Calculated properties

zinc silicon nitride (space group R3m, No. 160), -0.75% axial strain in the [11$\bar{2}$0] direction
functional: PBEsol
remark: without LO-TO splitting
top optical phonon: 1002 cm-1

Sn3Si5 (space group Cm)
functional: rev-vdW-DF2
remark: doubtful: it includes the strain energy of another functional's geometry
energy of formation: 0.21 eV/atom

CsScOS (space group Pmm2, No. 25)
functional: MACE-MPA-0 (machine-learned potential)
remark: without LO-TO splitting
top optical phonon: 372 cm-1

GdB$_3$C$_3$ (space group R3m, No. 160)
functional: PBEsol
density: 5.485 g/cm³
mean distance to the nearest neighbour: 1.665 Å
lattice constant a: 7.396 Å
lattice constant c: 4.327 Å
mean distance from the Gd site to its 6 nearest neighbours: 2.504 Å

Heusler TiNi$_2$Sn
functional: vdW-DF-C09
density of states within about 0.2 eV of the Fermi level: 0.657 states/eV per atom
mean Fermi velocity: 3.096 10⁵ m/s

lithium bismuth lead oxide LiBiPb$_2$O$_6$ (space group R3, No. 146), -1% (0001) biaxial strain
functional: PBEsol
strain normal to the (0001) plane: 0.899 %

ordered Ba$_{0.5}$Sr$_{0.5}$HfO$_3$ (space group Pmm2, No. 25), +3% (100) biaxial strain
functional: PBE
lattice constant a: 4.120 Å
lattice constant b: 8.610 Å
lattice constant c: 4.305 Å
density: 7.372 g/cm³
mean distance to the nearest neighbour: 2.237 Å
shortest distance from Sr to its first shell of neighbours: 2.724 Å

PtNi$_3$SiGe$_3$ (space group Pm, No. 6), -1.2% (001) biaxial strain
functional: PBE
density of states within about 0.2 eV of the Fermi level: 0.347 states/eV per atom

ordered PbS$_{0.5}$Se$_{0.25}$Te$_{0.25}$ (space group Cmmm, No. 65)
functional: PBE
energy of formation: -0.48 eV/atom

HgZn$_2$PSb (space group P4mm, No. 99)
functional: PET-OMat-S (machine-learned potential)
remark: doubtful: it includes the strain energy of another functional's geometry
energy of formation: 0.13 eV/atom

intermetallic MnFePdCo (space group P4mm, No. 99)
functional: WC
density of states within about 0.2 eV of the Fermi level: 0.766 states/eV per atom
mean Fermi velocity: 2.912 10⁵ m/s
spin polarisation near the Fermi level: -51.71 %
largest spin moment on one atom: 3.425 μB

beta-cobalt
functional: PW91
volume: 10.9 Å³/atom
measured: volume 11.13 Å³/atom (diffraction)

iridium platinum silicide IrPtSi$_2$ (space group Pmm2, No. 25)
functional: rSCAN
density of states within about 0.4 eV of the Fermi level: 0.318 states/eV per atom

ordered Mg$_{0.2}$Zn$_{0.8}$O (space group C2/m, No. 12), -1.5% (001) biaxial strain
functional: MACE-MPA-0+D3(BJ) (machine-learned potential)
volume: 9.7 Å³/atom

ordered GeS$_{0.5}$Se$_{1.5}$ (space group C2, No. 5), (001)-plane biaxial strain: +2.4%, cell clamped out of plane
functional: PBEsol
remark: doubtful
hole mass (harmonic mean over directions): 0.492 m_e

potassium magnesium antimonide KMgSb (space group P4/nmm, No. 129)
functional: r²SCAN0
calculated band gap: 2.95 eV

PbHfO3 (space group Pm-3m), on the lattice of PbTiO3
functional: PBE
mean distance to the nearest neighbour: 2.149 Å
mean distance from the Hf site to its 6 nearest neighbours: 1.984 Å

wurtzite gallium arsenide (space group P6$_3$mc, No. 186)
functional: PBEsol
elastic constant C33: 152.6 GPa
elastic constant C44: 34.45 GPa
Poisson's ratio (Hill average): 0.249
Vickers hardness (empirical estimate): 6.300 GPa
longitudinal speed of sound in a polycrystal: 4.852 km/s
transverse speed of sound in a polycrystal: 2.806 km/s
measured: GaAs (F-43m): Poisson's ratio 0.24, Knoop hardness 750 kgf/mm² (300 K), longitudinal speed of sound 5.09 km/s (298 K), transverse speed of sound 3.35 km/s (single crystal, 300 K, piezoelectrically active shear mode)

α-manganese dioxide, AFM stacking of FM (001) layers
functional: PBE+U
calculated band gap: 1.88 eV
measured: MnO2 (α, I4/m): band gap 1.3 eV

lithium indium tin oxide LiInSn$_2$O$_6$ (space group Pmm2, No. 25), -1.5% (001) biaxial strain
functional: PBEsol
calculated smallest direct gap: 1.022 eV

Ni$_2$NBr (space group P$\bar{4}$m2, No. 115)
functional: LDA
density of states within about 0.2 eV of the Fermi level: 0.695 states/eV per atom

strontium zirconium tin oxide Sr$_3$Zr$_2$SnO$_9$ (space group P4/mmm, No. 123), lattice fixed to that of Sr$_3$Ti$_2$SnO$_9$
functional: PBE
hole mass (harmonic mean over directions): 1.236 m_e

W2C (space group P-31m), -1.5% biaxial strain in the (0001) plane
functional: r2SCAN
lattice constant a: 5.156 Å
lattice constant c: 4.824 Å
density: 17.03 g/cm³
mean distance to the nearest neighbour: 2.091 Å
shortest distance from W to its first shell of neighbours: 2.085 Å
longest distance from W to its first shell of neighbours: 2.110 Å
measured: unstrained W2C (hexagonal): density 17.15 g/cm³ (X-ray); unstrained W2C (ε-Fe2N type, P-31m): a = 5.184, c = 4.721 Å (powder, quenched from 2370-2670 K, neutron diffraction)

intermetallic FePtNi$_6$ (space group Cmcm, No. 63), +0.75% (010) biaxial strain
functional: rVV10
net moment: 0.85 μB/atom

lead chromium tin oxide PbCr$_2$SnO$_6$ (space group P4mm, No. 99)
functional: LDA
net moment: 0.40 μB/atom

copper indium scandium oxide Cu$_2$InScO$_4$ (space group P$\bar{3}$1m, No. 162)
functional: MACE-MPA-0+D3(BJ) (machine-learned potential)
bulk modulus: 132 GPa

strontium silver manganese arsenide SrAgMnAs$_2$ (space group I$\bar{4}$m2, No. 119)
functional: r2SCAN
net moment: 0.80 μB/atom

α-sodium aluminate (space group R$\bar{3}$m, No. 166), +1% axial strain in the [1$\bar{1}$00] direction
functional: r2SCAN
lowest optical phonon at the zone centre (negative if imaginary): 205.9 cm⁻¹
mean electronic relative permittivity: 2.791
long-wavelength refractive index (mean over directions): 1.671
measured: unstrained NaAlO2 (Pna21): refractive index 1.566 (at 589 nm)

cobalt nickel germanide Co$_3$NiGe$_2$ (space group Pm, No. 6)
functional: MACE-MPA-0 (machine-learned potential)
shear modulus (Hill average): 73.45 GPa
Young's modulus (Hill average): 195.6 GPa
Poisson's ratio (Hill average): 0.332
longitudinal speed of sound in a polycrystal: 5.674 km/s
transverse speed of sound in a polycrystal: 2.846 km/s
elastic Debye temperature: 419.6 K

tantala (space group C2/m, No. 12), (001)-plane biaxial strain: -1.5%, cell clamped out of plane
functional: optB88-vdW
energy relative to the unstrained cell: 11.16 meV/atom
mean in-plane stress, positive in tension: -9.209 GPa

ordered Ta$_{0.5}$Nb$_{0.5}$As$_{0.5}$P$_{0.5}$ (space group Imm2, No. 44)
functional: PBE
mean Fermi velocity: 3.362 10⁵ m/s

Cu3TaSe4 (space group P-43m)
functional: PBEsol
calculated smallest direct gap: 1.965 eV